Computed values

Compound & Symmetry & Case & Functional & Remark & Result & expt. \\
\hline
Pb$_6$S$_2$SeTe$_3$ & #47 & - & PET-OMat-S (machine-learned potential) & without LO-TO splitting & highest zone-center phonon 173 cm⁻¹ & - \\
PbCd$_3$S$_3$Se & #160 & at 4 GPa & HSE06 & - & theoretical band gap 1.99 eV & - \\
Fe$_2$Ir & #63 & - & PBEsol & not the ground state & volume 11.3 Å³ per atom & - \\
Al5N3P2 & I4/mmm & on the lattice of Al5N3As2 & PBEsol & - & density of states within about 0.2 eV of the Fermi level 0.204 states/eV per atom & - \\
Ba$_6$Bi$_3$N$_2$ & #139 & +1% strain applied along the [110] axis & r²SCAN & - & density of states within about 0.4 eV of the Fermi level 1.197 states/eV per atom; energy relative to the unstrained cell 0.587 meV/atom; uniaxial stress, positive in tension 0.396 GPa & - \\
B2 RhIn & - & +0.5% strain applied along the [111] axis & PBEsol & - & volume 16.2 Å³ per atom & unstrained RhIn (Pm-3m): volume 16.32 Å³/atom (diffraction) \\
CaAgBi$_2$ & #129 & - & PBEsol & - & volume 26.1 Å³ per atom & - \\
Dy2O3 & P-3m1 & on the lattice of Pm2O3 & PBEsol+SOC & - & magnetic moment 1.96 μB per atom & - \\
NbWMo$_2$ & #225 & in the unit cell of NbWCr$_2$ & HSE06 & - & theoretical band gap 0.00 eV & - \\
AIS & #156 & - & PET-OMAD-S (machine-learned potential) & without LO-TO splitting & highest zone-center phonon 331 cm⁻¹ & - \\
Sc$_3$Cd$_2$In & #123 & - & r²SCAN & - & volume 22.1 Å³ per atom & - \\
zinc pyroarsenate & #2 & - & r²SCAN & - & density 4.934 g/cm³; mean distance to the nearest neighbour 1.742 Å; lattice constant a 4.831 Å; lattice constant b 5.490 Å; lattice constant c 10.62 Å; mean distance from the Zn site to its first shell of neighbours 2.086 Å & - \\
TiFeSb & #186 & - & LDA & - & density of states within about 0.2 eV of the Fermi level 0.991 states/eV per atom; spin polarisation near the Fermi level -28.62 %; largest spin moment on one atom 0.737 μB; magnetocrystalline anisotropy (positive for an easy axis) -0.012 meV/atom; magnetocrystalline anisotropy per volume (positive for an easy axis) -0.123 MJ/m³; orbital moment of the most magnetic element 0.037 μB & - \\
MnFe$_7$ & #229 & - & r²SCAN & - & density of states within about 0.2 eV of the Fermi level 0.683 states/eV per atom; spin polarisation near the Fermi level -61.00 %; largest spin moment on one atom 3.434 μB & - \\
FeMg$_6$Ge$_2$ & #189 & biaxially strained by -4.5% in the (11$\bar{2}$0) plane, cell otherwise fixed & HSE06 & - & magnetic moment 0.29 μB per atom & - \\
TiZr3C3 & R3m & - & r²SCAN & - & volume 14.3 Å³ per atom & - \\
ordered In$_{0.4}$Ga$_{0.6}$P & #44 & (100) biaxial strain, ε = -1.6% & r²SCAN+D4 & - & volume 21.6 Å³ per atom & - \\
V$_3$SiO & #63 & - & PBEsol & without LO-TO splitting & highest zone-center phonon 636 cm⁻¹ & - \\
Pb$_3$Cd$_2$S$_3$Te$_2$ & #160 & +3% strain applied along the [1$\bar{1}$00] axis & r²SCAN & - & electron effective mass 0.24 electron masses & - \\
Rb$_2$Cu$_2$TiS$_4$ & #132 & - & HSE06 & - & theoretical smallest direct gap 3.026 eV & - \\
BaMg$_2$As$_2$O$_8$ & #148 & - & PBEsol & - & volume 13.0 Å³ per atom & - \\
Cu$_2$CdGeTe$_4$ & #82 & (001) biaxial strain, ε = -4.5% & SevenNet-l3i5 (machine-learned potential) & - & volume 28.6 Å³ per atom & - \\
MgZnGaAl$_2$ & #107 & - & PET-OMAD-S (machine-learned potential) & - & lowest optical phonon at the zone centre (negative if imaginary) 94.65 cm⁻¹ & - \\
NdBi2O4Cl & P4/mmm & - & PBEsol+SOC & - & magnetic moment 0.36 μB per atom & - \\
Hf3ZrIn2C2 & P-3m1 & P-3m1 order with 17% unlike pairs & BEEF-vdW & doubtful: it includes the strain energy of another functional's geometry & formation energy -0.72 eV per atom & - \\
Fe$_6$O & #162 & - & TM & - & magnetic moment 2.35 μB per atom & - \\
BaVF$_6$ & #148 & - & LDA & doubtful: it includes the strain energy of another functional's geometry & formation energy -3.69 eV per atom & - \\
ordered Ga$_{0.5}$Al$_{0.5}$P$_{0.5}$As$_{0.5}$ & #8 & - & r²SCAN & - & formation energy -0.58 eV per atom & - \\
C40 VSi2 & P6422 & - & PBEsol+DMFT & - & largest lasting moment of a d shell in the paramagnet 0.218 μB; largest instantaneous moment of a d shell 1.831 μB; mass enhancement of the quasiparticles 1.216 & - \\
C$_5$H$_4$N$_2$O$_2$ & #11 & -2% strain applied along the [010] axis & HSE06+D3 & - & lattice constant a 5.985 Å; lattice constant b 6.086 Å; lattice constant c 7.433 Å; density 1.642 g/cm³; mean distance to the nearest neighbour 1.153 Å; shortest distance from N to its first shell of neighbours 1.323 Å & C5H4N2O2 (P21/m): a = 6.008, b = 6.352, c = 7.483 Å (single crystal, 293 K, single-crystal X-ray diffraction, on the paper's own axes) \\
Pd$_2$AuAgSn$_4$ & #164 & +1% strain applied along the [0001] axis & HSE12 & - & volume 21.4 Å³ per atom & - \\
BaZrPbO$_5$ & #15 & (100) biaxial strain, ε = +0.5% & HSE06 & - & theoretical smallest direct gap 2.730 eV; energy relative to the unstrained cell 0.387 meV/atom; mean in-plane stress, positive in tension 1.056 GPa & - \\